Hf3 Mo1 N6 Ti2 (Pm, No. 6) (-0.8% biaxial strain in the (010) plane) was studied in r2SCAN meta-GGA, where its density of states within about 0.4 eV of the Fermi energy equals 0.365 states/eV per atom, its strain energy per atom equals 2.457 meV atom⁻¹ and its average in-plane normal stress (+ tensile, − compressive) equals -4.410 GPa.
Within PBE0, Hf2 O8 Ti1 Zr1 (P-4m2, No. 115) (+2.4% biaxial strain in the (001) plane, other dimensions held) is found to have a calculated smallest direct gap of 4.666 eV.
Eu2 Mg1 O3 (Immm, No. 71) (-2.4% biaxial strain in the (010) plane) was studied in MACE-MPA-0 (machine-learned potential), where its strain energy per atom equals 12.64 meV atom⁻¹ and its average in-plane normal stress (+ tensile, − compressive) equals -6.363 GPa.
A free-standing 2D crystal of Pt1 S2 (on the lattice of PtSe2) was studied in PW91, where its lowest zone-centre optic mode frequency (negative when imaginary) equals 262.5 cm⁻¹.
Al3 As2 Ga1 P2 (Pmm2, No. 25) was studied in GW (G₀W₀@PBE), where its calculated smallest direct gap equals 2.081 eV.
Within DFT (PBE), Mn1 O6 Ti1 Zn2 (P4/mmm, No. 123) is found to have a highest spin moment of any atom of 2.601 μ_B.
Within r2SCAN meta-GGA, HfTaC2 (P4/mmm) (on the lattice of TiTaC2) is found to have a density of states within about 0.2 eV of the Fermi energy of 0.234 states/eV per atom, an average Fermi velocity of 8.824 10⁵ m/s, a Hill-averaged shear modulus G_H of 277.4 GPa, a VRH Young's modulus of 683.2 GPa, an elastic modulus C11 of 767.9 GPa and an elastic modulus C12 of 326.6 GPa. Measurements on unstrained HfTaC2 (alloy, Fm-3m) find a Young's modulus of 559.3 GPa.
Within DFT (PBE), Pb3Si3N8 (R-3m) is found to have a calculated density of 8.151 g cm⁻³, a mean nearest-neighbour (NN) spacing of 1.932 Å, a cell parameter a of 6.127 Å, a lattice constant c of 15.38 Å and an average of the 6 shortest interatomic distances from the Pb site of 2.270 Å.
Within vdW-DF-C09, MnSbS3 (R-3) (-0.8% biaxial strain in the (0001) plane) is found to have a highest spin moment of any atom of 2.571 μ_B.
N2 Ti1 W1 (P-6m2, No. 187) (P-6m2 order with 8% unlike pairs) was studied in DFT-LDA, where its average volume per atom equals 9.6 Å³/atom.
Within DFT (PBEsol), Al1 B1 Ga2 N4 (Pm, No. 6) is found to have a m_e* of 0.31 m0.
Within DFT (PBE), InGa3O6 (R3) is found to have a calculated smallest direct gap of 2.355 eV. As measured, In0.5Ga1.5O3 (alloy, monoclinic beta-Ga2O3 type (dominant), C2/m) has a band gap of 4.55 eV (film).
Within r2SCAN meta-GGA, Co1 In2 Li3 O6 (C2/m, No. 12) is found to have an average of the 6 shortest interatomic distances from the Li site of 2.207 Å.
Cu1 Ga1 Mg4 O6 (P2/m, No. 10) was studied in SevenNet-l3i5 (machine-learned potential), where its Hill-averaged shear modulus G_H equals 72.85 GPa, its VRH Young's modulus equals 185.6 GPa, its ν_H equals 0.273, its longitudinal sound velocity v_l (polycrystalline) equals 7.157 km s⁻¹, its transverse acoustic velocity v_T in polycrystalline form equals 3.996 km s⁻¹ and its θ_D from the mean sound velocity equals 616.8 K.
AlSbNP (P3m1) was studied in DFT-LDA, where its density of states within about 0.2 eV of the Fermi energy equals 0.159 states/eV per atom and its average Fermi velocity equals 5.395 10⁵ m/s.
Within DFT (PBE), a free-standing 2D crystal of Br3 Ti1 (+1.5% uniaxial strain along a shortest lattice vector, other dimensions held) is found to have a net magnetization of 0.25 μB per atom.
Al2 As3 In1 (C222, No. 21) was studied in HSE06@PBE, where its calculated bandgap energy equals 1.82 eV.
Ag2 Ge1 Te3 (Cc, No. 9) was studied in DFT-LDA (remark: doubtful: it includes the strain energy of another functional's geometry), where its formation energy from the elements equals 0.03 eV atom⁻¹.
Within PBE+D3(BJ), Hf4 Se7 Te1 (Pm, No. 6) (+1% biaxial strain in the (001) plane) is found to have an average volume per atom of 25.2 Å³/atom.
Within DFT (PBE), AsBiO4 (Cmcm) is found to have a formation energy from the elements of -1.27 eV atom⁻¹. As measured, AsBiO4 (phase not stated) has a formation enthalpy of -795.21 kJ/mol (298.15 K).
Ga1 In2 O6 Sc1 (R3, No. 146) (+3% biaxial strain in the (0001) plane, other dimensions held) was studied in MACE-MPA-0 (machine-learned potential), where its strain energy per atom equals 26.49 meV atom⁻¹ and its average in-plane normal stress (+ tensile, − compressive) equals 11.06 GPa.
O12 P3 Rb1 Sn2 (R-3, No. 148) (+1.6% uniaxial strain along [0001], other dimensions held) was studied in DFT (PBEsol) (remark: doubtful), where its harmonic mean of the directional hole effective masses equals 7.724 m0.
Se4 V1 W1 (P2_1/c, No. 14) (spins ferromagnetic) was studied in RPBE, where its density of states within about 0.4 eV of the Fermi energy equals 0.568 states/eV per atom, its spin polarisation in the vicinity of the Fermi level equals -2.43 % and its highest spin moment of any atom equals 1.295 μ_B.
Within DFT (PBEsol), IrCo2NiSi8 (P4/mmm) (at 4 GPa) is found to have an average volume per atom of 13.0 Å³/atom.